| formula | symmetry | case | functional | remark | result | observed |
|---|---|---|---|---|---|---|
| Hf2Au | #139 | - | DFT-r2SCAN | - | lowest zone-center optical phonon frequency (negative if imaginary) 80.74 cm-1 | - |
| BaH2 (barium dihydride) | #225 | - | DFT-PBEsol | - | crystallographic density Dx 3.749 g cm⁻³; avg. NN distance rNN 2.716 Å; a-axis lattice constant 6.273 Å; shortest interatomic distance involving Ba 2.716 Å | BaH2 (Pnma): density 4.21 g/cm³ (273 K, printed as specific gravity) |
| MoReS2Se2 | #156 | - | DFT-r2SCAN | - | electronic density of states near the Fermi level (within about 0.2 eV) 0.479 states/eV per atom | - |
| Ta5Ge3 | #140 | - | DFT-PBEsol | - | crystallographic density Dx 14.34 g cm⁻³; avg. NN distance rNN 2.639 Å; a-axis lattice constant 10.07 Å; c lattice constant 5.132 Å; average distance from the Ta site to the atoms in its nearest-neighbour shell 2.859 Å | a = 6.6, c = 12.01 Å (α, tetragonal) |
| Au2AgIn | P-6m2 | - | DFT-PBE | - | average volume per atom 19 Å3/atom | - |
| ZnMnTe2 | #47 | +1.5% isotropic strain within the (010) plane | DFT (LDA) | - | average volume per atom 22 Å3/atom | - |
| AgCu5Sn2 | #6 | uniaxially strained by +0.8% along [001] | SevenNet-0 (machine-learned potential) | - | average volume per atom 15 Å3/atom | - |
| CsCl-type SiRu | - | - | DFT-PBE | - | crystallographic density Dx 8.473 g cm⁻³; avg. NN distance rNN 2.543 Å; a-axis lattice constant 2.936 Å; mean distance between the silicon site and the 8 closest atoms 2.543 Å | density 8.5 g/cm³ (β, B2), a = 2.9 Å (α, CsCl type) |
| InGaZnO4 (indium gallium zinc oxide) | #160 | -1% isotropic strain within the (0001) plane | DFT-PBE | - | me* 0.18 m0 | unstrained InGaZnO4 (amorphous): electron mass 0.34 m_e |
| HfZrO4 | C2/m | C2/m order with 75% unlike pairs | DFT-PBEsol | - | calculated band gap 4.1 eV | - |
| TiPO4 (titanium(III) orthophosphate) | #63 | +1% isotropic strain within the (010) plane | DFT-PBEsol | - | a-axis lattice constant 5.537 Å; lattice constant b 7.963 Å; c lattice constant 5.879 Å; crystallographic density Dx 3.660 g cm⁻³; avg. NN distance rNN 1.621 Å; smallest first-neighbour distance of oxygen 1.536 Å | TiPO4 (Cmcm): a = 5.298, b = 7.911, c = 6.347 Å (diffraction, on the paper's own axes) |
| PbSnSb2 | #160 | in the unit cell of PbSnBi2 | DFT (LDA) | - | avg. NN distance rNN 3.070 Å; mean distance between the antimony site and the 6 closest atoms 3.137 Å | - |
| Pt2Ni6GeSi3 | #6 | - | SevenNet-l3i5 (machine-learned potential) | doubtful: it relaxed to a cell whose proportions differ from the given one's by over 8% | lowest zone-center optical phonon frequency (negative if imaginary) 56.72 cm-1 | - |
| Ti7NiSi8 | Cm | +1.6% biaxial strain in the (100) plane, other dimensions held | DFT-PBE | - | electronic density of states near the Fermi level (within about 0.4 eV) 0.556 states/eV per atom; E_strained − E_unstrained 7.333 meV per atom; direction-averaged in-plane stress σip (positive for tension) 4.709 GPa | - |
| Ti2CoCu | #123 | - | optB86b-vdW | - | calculated band gap 0.0 eV | - |
| SnSi3C2Ge2 | #25 | - | GFN1-xTB (tight binding) | - | average volume per atom 17 Å3/atom | - |
| ZrTiGe2 | #166 | - | vdW-DF-cx | - | electronic density of states near the Fermi level (within about 0.2 eV) 0.257 states/eV per atom; energy per atom referenced to the P-6m2 structure -9.92 meV per atom | - |
| MnVP2Br2 | #6 | - | DFT-PBEsol | - | formation enthalpy -0.4 eV/atom | - |
| CaIrSi3 | #107 | - | DFT-PBEsol | - | average volume per atom 17 Å3/atom | - |
| PtSbS3 | #12 | - | rev-vdW-DF2 | - | average volume per atom 21 Å3/atom | - |
| VO2(B) | C2/m | +0.8% biaxial strain in the (001) plane | PET-OMat-S (machine-learned potential) | - | average volume per atom 12 Å3/atom | unstrained VO2 (C2/m): volume 11.42 Å³/atom (diffraction) |
| Pb2SSe | #115 | - | DFT-PBE | - | me* 0.46 m0 | - |
| Cs2ClBr | #123 | - | MACE-MPA-0 (machine-learned potential) | - | average volume per atom 40 Å3/atom | - |
| SrIBr | P4/nmm | - | PW91 | doubtful: it includes the strain energy of another functional's geometry | formation enthalpy -2.0 eV/atom | - |
| GeSiN2O | #9 | +0.5% isotropic strain within the (100) plane | PET-OMAD-S (machine-learned potential) | - | average volume per atom 13 Å3/atom | - |
| SnGe2O6 | #21 | - | DFT-PBEsol | - | me* 0.39 m0 | - |
| GePb4 | #166 | - | DFT-PBE | - | calculated band gap 0.0 eV | - |
| CaMn2Pb2 | #139 | magnetic moments reversed on every other (001) plane | r2SCAN+rVV10 | - | electronic density of states near the Fermi level (within about 0.4 eV) 0.485 states/eV per atom; maximum atom-resolved spin moment 4.066 μ_B | - |
| ZrSnS4 | - | two-dimensional crystal, +2% in-plane uniaxial strain perpendicular to the shortest lattice vector, other dimensions fixed | DFT-PBE | doubtful: the gap is so narrow that the bands may be inverted | hole effective mass (harmonic mean over directions) 0.355 m0 | - |
| H4CoO2BrCl | #8 | magnetic moments reversed on every other (001) plane | DFT-PBE | - | maximum atom-resolved spin moment 2.544 μ_B; total energy with respect to the ferromagnetically initialised solution 8.11 meV per Co atom | - |
| Ba8Bi2AsP | #38 | - | DFT-PBE | - | formation enthalpy -0.7 eV/atom | - |
| Na3HF2 | #12 | uniaxially strained by +0.8% along [100] | DFT-PBE | - | a-axis lattice constant 10.68 Å; lattice constant b 4.720 Å; c lattice constant 6.692 Å; crystallographic density Dx 2.244 g cm⁻³; avg. NN distance rNN 2.352 Å; smallest first-neighbour distance of fluorine 2.346 Å | - |